First-principles data

Cs4Li4PoTe3 (space group I4mm) by PBEsol → volume 34.4 Å³ per atom
O2 Si1 V1 (space group R-3m, #166) by HSE06 → volume 9.4 Å³ per atom
InS (space group Pnnm), -3.6% biaxial strain in the (100) plane by PBEsol → volume 23.2 Å³ per atom [measured: unstrained InS (Pnnm): volume = 23.29 Å³/atom (diffraction)]
F6 K1 Ta1 (space group Fm-3m, #225) by SevenNet-l3i5 (machine-learned potential) → volume 23.7 Å³ per atom